antifluorite K₂ReBr₆ (Fm-3m, #225), biaxially strained by +2.4% in the (001) plane, cell otherwise fixed by PBE (remark: not the ground state) => magnetic moment per atom 0.33 μ_B/atom
YPtSn2 (P4/mmm) by PBEsol (remark: doubtful) => average vF 6.448 10⁵ m/s
PtNi3Ge4 (Pmc21), +4.5% uniaxial strain along [100] by LDA => density of states within about 0.4 eV of the Fermi energy 0.311 states/eV per atom, longitudinal stress in uniaxial tension (+) or compression (−) 4.966 GPa
PdBr₂, 2D form by MACE-MPA-0 (machine-learned potential) => average in-plane Young's modulus of the sheet 26.76 N/m
Se₃Cl₂ (P2₁/c, #14) by LDA => average volume per atom 23.5 Å³/atom
B2 YZn, under biaxial strain of +1% in the (111) plane by PET-MAD-S 1.6 (machine-learned potential) => average volume per atom 23.0 Å³/atom [experiment: unstrained YZn (Pm-3m): volume 22.56 Å³/atom (diffraction)]
Ba2PbHfO6 (P4/mmm) by r2SCAN => theoretical bandgap energy 0.46 eV
Ca2CuO2Cl2 (I4/mmm) by rev-vdW-DF2 => formation energy from the elements -2.27 eV/atom
Ba2NiCrO6 (P4/mmm) by PBEsol (remark: doubtful) => lattice constant c 8.657 Å, mean distance between the nickel site and the 6 closest atoms 2.113 Å
HfSSe, sheet, +1.5% biaxial strain in its plane by PBE => ionization potential 5.92 eV
BN (P-6m2), at 1.5 GPa by rev-vdW-DF2 => lowest optical phonon frequency at Γ (imaginary shown as negative) 58.27 cm^-1
CsCl-type AgLi (Pm-3m) by PBE+D3(BJ) => average volume per atom 14.7 Å³/atom [experiment: volume 15.90 Å³/atom (diffraction)]